DFT results

ordered RhIn₀.₅Ga₀.₅ (P4/mmm)
functional: DFT-r2SCAN
interband ε2 (0.5 eV): 23
interband ε2 (0.75 eV): 17
interband ε2 (1 eV): 20
interband ε2 (1.25 eV): 18
interband ε2 (1.5 eV): 17
interband ε2 (2 eV): 14

GaPaI₆ (C2/m)
functional: r2SCAN+rVV10
field gradient Vzz (Ga): 2.56 ×10²¹ V/m²
field gradient's asymmetry (Ga): 0.03
quadrupole coupling size (Ga): 10.6 MHz
highest NQR line (Ga): 5.28 MHz
field gradient Vzz (Pa): -7.16 ×10²¹ V/m²
field gradient's asymmetry (Pa): 0.14

CaLa₂ThN₄ (I4/mmm)
functional: DFT-r2SCAN
electrons per atom (filled shells, Th 5f): 0.6
band centre from the valence band top (filled shells, Th 5f): -1.23 eV
electrons per atom (filled shells, N 2p): 4.1
band centre from the valence band top (filled shells, N 2p): -1.47 eV

Cu3SiSe4 (I-42m)
functional: DFT-r2SCAN
plasma frequency: 2.72 eV
rms Fermi velocity: 2.87 ×10⁵ m/s
resistivity times mean free path: 21.2 ×10⁻¹⁶ Ω m²
lowest plasma frequency: 2.65 eV
highest plasma frequency: 2.76 eV
resistivity times mean free path along best axis: 19.8 ×10⁻¹⁶ Ω m²

BiAlCrO₆ (P4₂nm)
functional: DFT-HSE06
calculated least direct gap: 2.31 eV
calculated band gap with spin-orbit coupling: 2.12 eV

C₁₈H₂₈CuF₂N₄O₆ (P1̄)
functional: r2SCAN+rVV10
electrons per atom (filled shells, N 2p): 4.1
band centre from the valence band top (filled shells, N 2p): -6.12 eV
electrons per atom (filled shells, H 1s): 0.6
band centre from the valence band top (filled shells, H 1s): -6.93 eV
electrons per atom (filled shells, Cu 3d): 9.3
band centre from the valence band top (filled shells, Cu 3d): -2.13 eV

ScIr₂Al (Fm3̄m)
functional: DFT-r2SCAN
bulk modulus: 213 GPa

Y₈PtGa₂ (C2/m)
functional: DFT-r2SCAN
mean Bader charge (Y): 1.01 e
mean Bader charge (Pt): -3.15 e
mean Bader charge (Ga): -2.46 e

ErSi (Cmcm)
functional: DFT-r2SCAN
electrons per atom (filled shells, Er 5d): 2.2
band centre from the Fermi level (filled shells, Er 5d): -2.30 eV
electrons per atom (filled shells, Si 3p): 2.9
band centre from the Fermi level (filled shells, Si 3p): -3.16 eV

La₄GaBiN (Cmcm)
functional: r2SCAN+rVV10
mean Bader basin volume (La): 25.8 Å³
mean Bader basin volume (Ga): 40.6 Å³
mean Bader basin volume (Bi): 46.5 Å³
mean Bader basin volume (N): 15.3 Å³

BaGe(AsO4)2 (C2/m)
functional: DFT-r2SCAN
elastic constant (C46): -8.7 GPa

Li₂MgPt₂Si₂ (R3̄m)
functional: DFT-r2SCAN
resistivity times mean free path along worst axis: 91.2 ×10⁻¹⁶ Ω m²

Ni5Rh2Zn (Fmmm)
functional: DFT-r2SCAN
states at the Fermi level per eV per atom of its element (Ni 3d): 0.66
states at the Fermi level per eV per atom of its element (Rh 4d): 0.80
states at the Fermi level per eV per atom of its element (Zn 3d): 0.012

CuSn(BO₃)₂ (P1̄)
functional: DFT-r2SCAN
gap slope with pressure: -25.2 meV/GPa
calculated gap slope with log volume: 3.36 eV
calculated least direct gap slope with log volume: 3.38 eV
log moment slope with log volume: 0.07
hydrostatic bulk modulus: 133 GPa

pyrochlore Y2Ti2O7 (Fd-3m)
functional: DFT-r2SCAN
elastic constant (C11): 362 GPa
elastic constant (C12): 124 GPa
elastic constant (C44): 105 GPa
experiment: C11 = 329.5 GPa (single crystal, resonant ultrasound spectroscopy), C44 = 97.18 GPa (single crystal, resonant ultrasound spectroscopy)

TbPt2In (P63/mmc)
functional: DFT-r2SCAN
states at Fermi level with spin-orbit coupling: 0.52 per eV per atom

Ni₂Ge (dinickel germanide) (P1̄)
functional: DFT-r2SCAN
reflectance (450 nm): 45 %
reflectance (550 nm): 51 %
reflectance (633 nm): 55 %
reflectance (650 nm): 56 %

HfCo (Cmcm)
functional: DFT-r2SCAN
mean Bader basin volume (Hf): 14.1 Å³
mean Bader basin volume (Co): 17.6 Å³

Rh₅Zn (Cmmm)
functional: DFT-r2SCAN
electrons per atom (filled shells, Rh 4d): 8.2
band centre from the Fermi level (filled shells, Rh 4d): -2.83 eV
electrons per atom (filled shells, Zn 3d): 10
band centre from the Fermi level (filled shells, Zn 3d): -7.05 eV

SrSiO₃ (strontium metasilicate) (R3̄c)
functional: r2SCAN shifted to the HSE06 gap
refractive index at long wavelengths: 1.62
electronic permittivity: 2.63
refractive index at 589 nm: 1.63
birefringence at long wavelengths: 0.014
birefringence at 589 nm: 0.015
Abbe number: 67
experiment: SrSiO3 (monoclinic): refractive index = 1.637 (at 589 nm, larger of two listed indices)

Sr₃AgPtO₆ (R3̄c)
functional: DFT-r2SCAN
mean Bader basin volume (Ag): 18.3 Å³
mean Bader basin volume (Sr): 16.1 Å³
mean Bader basin volume (Pt): 11.4 Å³
mean Bader basin volume (O): 13.1 Å³

La3GaSn6 (Cmmm)
functional: DFT-r2SCAN
bulk modulus: 55 GPa

MnPt₁₅In₄ (P4/mmm)
functional: DFT-r2SCAN
sizes of spin moments (with spin-orbit coupling, Mn): 4.06 μB
net spin moment (with spin-orbit coupling): 4.38 μB per formula unit

Ba4Sc3UO12 (Im-3m)
functional: DFT-r2SCAN
mean Bader basin volume (Ba): 22.8 Å³
mean Bader basin volume (Sc): 8.3 Å³
mean Bader basin volume (U): 13.3 Å³
mean Bader basin volume (O): 14.0 Å³

Nb₈W (I4/mmm)
functional: DFT-r2SCAN
energy of formation: 0.0 eV/atom

Rb₃Ag₂CaF₉ (P3̄m1)
functional: r2SCAN shifted to the HSE06 gap
refractive index at long wavelengths: 2.82
electronic permittivity: 7.97
birefringence at long wavelengths: 0.897
birefringence at 589 nm: 2.232
onset of direct absorption at 1 per μm: 0.76 eV
calculated onset above band gap: 0.00 eV

Y₆P₅ (C2/m)
functional: DFT-r2SCAN
elastic constant (C11): 148 GPa
elastic constant (C12): 37.3 GPa
elastic constant (C13): 48.5 GPa
elastic constant (C22): 148 GPa
elastic constant (C23): 48.2 GPa
elastic constant (C33): 140 GPa

CdTe (R-3m)
functional: r2SCAN+SOC
valence spin splitting: 0.00 meV
valence spin splitting coefficient α: 0.00 eV Å
conduction spin splitting: 0.00 meV
conduction spin splitting coefficient α: 0.00 eV Å

Nb₂MnSi₂ (P4/mbm)
functional: DFT-r2SCAN
nearest neighbours (Si–Si): 2.37 Å
nearest neighbours (Mn–Si): 2.55 Å
nearest neighbours (Nb–Si): 2.55 Å

Ce₂MgNi₂ (P4/mbm)
functional: DFT-r2SCAN
nearest neighbours (Ni–Ni): 2.73 Å
nearest neighbours (Ce–Ni): 2.81 Å
nearest neighbours (Mg–Ni): 2.98 Å

Sc₆Sn₂O (P3̄m1)
functional: DFT-r2SCAN
permittivity at 633 nm (ε1): 4.8
permittivity at 633 nm (ε2): 16

MgRuSbO₆ (P4₂nm)
functional: DFT-r2SCAN
mean Bader basin volume (Mg): 4.5 Å³
mean Bader basin volume (Ru): 9.8 Å³
mean Bader basin volume (Sb): 9.0 Å³
mean Bader basin volume (O): 12.6 Å³